At the GW (G0W0@HSE06) level, rhombohedral BaTiO3 [R3m] (+1.5% uniaxial strain along [11-20], other dimensions held) shows a theoretical band gap of 4.3 eV. As measured, unstrained BaTiO3 (tetragonal perovskite) has a band gap of 3.2 eV (approximate value).
At the HSE06 level, LaAlTa2O8 [Imm2] shows a theoretical band gap of 4.6 eV.
According to DD-RSH-CAM, Rb2Sc2F4Br3Cl [I4mm] ((001) plane strained biaxially by -3%) has a theoretical band gap of 7.7 eV.
According to HSE06, Ba2SrB2O6 [R-3m] has a theoretical band gap of 5.2 eV.
According to HSE12s, MgRhAgGa [F-43m] has a theoretical band gap of 0.0 eV.
According to GW (G0W0@r2SCAN), ordered Ga0.4Al0.6N [R3m] ((0001) plane strained biaxially by -2.4%) has a theoretical band gap of 4.2 eV. In experiments on Ga0.4Al0.6N (alloy, wurtzite, P63mc), the band gap is 4.72 eV (film, 295 K, optical transmission).
According to LDA, Ba3Sc4O9 [R-3m] (on the lattice of Ba3Lu4O9) has a theoretical band gap of 3.1 eV.
According to HSE03, LiBeAs [P4/nmm] has a theoretical band gap of 1.4 eV.
According to DD-RSH-CAM+SOC, Li2PbBr4 [C2/m] has a theoretical band gap of 4.5 eV.
According to r²SCAN, Ca6Se3O2 [C2/m] has a theoretical band gap of 0.2 eV.
According to PBEsol, Cs2Sn2BrCl5 [Cm] has a theoretical band gap of 2.3 eV.
According to PBEsol+D3, Cs2AuCdI [P4/nmm] (under 4 GPa pressure) has a theoretical band gap of 0.0 eV.
According to evGW0@r2SCAN, Al2Se2S [Cm] has a theoretical band gap of 3.5 eV.
According to WC, ordered Ga0.5Al0.5N [P-4m2] (under 5 GPa pressure) has a theoretical band gap of 2.8 eV.
According to AM05, Al7As4Sb3 [R3m] has a theoretical band gap of 0.5 eV. Experimentally, Al7As4Sb3 (alloy, F-43m) has a band gap of 1.64 eV (film, photocurrent spectrum).
According to rev-vdW-DF2, Rb2LiGaF6 [Fm-3m] has a theoretical band gap of 6.0 eV.
At the HSE06+D3(BJ) level, GeSn2Se6 [C2/m] shows a theoretical band gap of 0.9 eV.
According to GW (G0W0@HSE06), Cd2HgSeTe2 [P1] has a theoretical band gap of 0.9 eV.
According to HSE06, Rb2Li2GeO4 [C2/m] (in the Rb2Li2PbO4 lattice) has a theoretical band gap of 3.4 eV.
At the HSE06 level, CaCN2 [R-3m] shows a theoretical band gap of 4.8 eV.
At the TM level, NaRhSe2 [R-3m] shows a theoretical band gap of 0.7 eV.
At the HSE06 level, ordered Ge0.125Si0.875 [P3m1] shows a theoretical band gap of 0.9 eV.
According to HSE06, Zr4Ag [I4/mmm] has a theoretical band gap of 0.0 eV.
According to r²SCAN, Be2Zn3CdSe2S2Te2 [P1] has a theoretical band gap of 1.9 eV.
According to DD-RSH-CAM+SOC, BaSnF6 [R-3m] (+2% uniaxial strain along [11-20]) has a theoretical band gap of 11.9 eV.
According to HSEsol, NbCo3Al2 [P4/mmm] has a theoretical band gap of 0.0 eV.
According to LDA, Ag2AsS3 [Imm2] ((100) plane strained biaxially by -1.5%) has a theoretical band gap of 0.0 eV.
According to HSE06, Ba2RhNbO6 [Fm-3m] has a theoretical band gap of 2.7 eV.
At the HSE06 level, LaZrB4 [P6/mmm] shows a theoretical band gap of 0.0 eV.
According to B3LYP, wurtzite-stannite MgCu2SiSe4 has a theoretical band gap of 2.5 eV.
According to HSE06, Fr2HfF6 [P-3m1] has a theoretical band gap of 9.0 eV.
At the HSE06 level, Li2ThGeSeS3 [Pm] shows a theoretical band gap of 1.8 eV.